At the r²SCAN level, half-Heusler MgNiBi shows an unscreened plasma frequency ωp from the r²SCAN functional of 5.69 eV, a r2SCAN resistivity of a square wire of width 8 nm at room temperature of 20.8 uOhm cm, a ρph(77 K) from Ziman's resistivity formula of 1.67 uOhm cm, a r2SCAN phonon-limited TCR at room temperature of 0.36 % per K, a Drude relaxation time at room temperature (r2SCAN) of 15.1 fs and a ratio of the largest to the smallest principal resistivity calculated with r2SCAN of 1.
According to r²SCAN, Ba2UO2F6 in #2 has a V/N of 16.2 A^3/atom.
At the HSE level, Ba2B3S6Br in #155 shows a computed min. direct gap of 4.11 eV, a density ρ of 2.77 g/cm^3 and an energy relative to the most stable decomposition products of 18 meV/atom.
According to r2SCAN+rVV10, GeO2 in #92 has a heat of formation of -1.78 eV per atom. In experiments on GeO2 (amorphous), the formation enthalpy is -128.4 kcal/mol (298 K).
According to r²SCAN, B2O3 in #43 has a density ρ of 2.15 g/cm^3, an energy relative to the most stable decomposition products of 37 meV/atom and an atomization energy per atom of 6.65 eV per atom. Experimentally, B2O3 (amorphous) has a density of 1812 kg/m³ (298 K). Experimentally, B2O3 (phase not stated) has a cohesive energy of 6.5206 eV per atom (298.15 K, enthalpy of atomisation at 298 K).
According to r²SCAN, ReIr3B2 in I4/mmm has a density ρ of 17.41 g/cm^3, an energy relative to the most stable decomposition products of 731 meV/atom, an atomization energy per atom of 6.44 eV per atom and a density of states at the Fermi level of 0.69 per eV per atom.
According to r2SCAN+rVV10, KIn2C4 in #191 has a heat of formation of -0.08 eV per atom.
At the HSE level, CsCu2Br3 in #63 shows a computed bandgap of 3.09 eV. When it is measured, the optical gap is 3.89 eV (powder, photoluminescence excitation peak at room temperature).
According to r²SCAN, K4OCl2 in #139 has a V/N of 29.4 A^3/atom.
According to optB86b-vdW, matlockite (PbClF) in #129 has a V/N of 20.3 A^3/atom. Measurements on it find a volume of 20.40 Å³/atom (diffraction).
At the HSE level, HgW2AsS3 in #187 shows a computed bandgap of 1.12 eV.
According to r2SCAN+rVV10, Cs3Sn2Br9 in P-3m1 has a V/N of 36.1 A^3/atom.
According to r²SCAN, BaCuSi in #198 has a density ρ of 5.25 g/cm^3, an energy relative to the most stable decomposition products of 21 meV/atom, an atomization energy per atom of 3.89 eV per atom and a density of states at the Fermi level of 0.45 per eV per atom.
According to r²SCAN, ZrAs in #194 has a V/N of 20.5 A^3/atom.
According to r2SCAN+rVV10, TlLuTe2 in #166 has a min. optical phonon freq. of 43 cm⁻¹, a highest phonon frequency at Γ with the non-analytical term correction of 159 cm⁻¹ and a Tl vibrational wavenumber (in phase with its own images) of 47 cm⁻¹.
According to GGA-PBE, Nb2CuN in #194 has a heat of formation of -0.45 eV per atom.
According to r²SCAN, Sr3PbS4 in #47 has an electron DOS mass of 1.567 m_0, an effective electron mass mn* in the direction of lowest mass of 0.096 m_0, an electron effective mass in the heaviest direction of 11.431 m_0, an energy separation to the next conduction band at the CBM of 0.68 eV, a hole DOS mass of 0.609 m_0 and a lowest hole effective mass in any crystal direction of 0.216 m_0.
According to an independent-particle absorption spectrum (r2SCAN, shifted to HSE06's gap), CuAuS in #227 has an absorption onset (α = 1 μm⁻¹) of 2.66 eV, an ε∞ (IPA) of 6.30, a spread of the absorption onset energy E_onset between polarisations of 0.00 eV and a computed optical absorption edge minus bandgap of 0.00 eV.
According to r²SCAN, MgSc2Se4 spinel has a high-frequency relative permittivity of 6.64.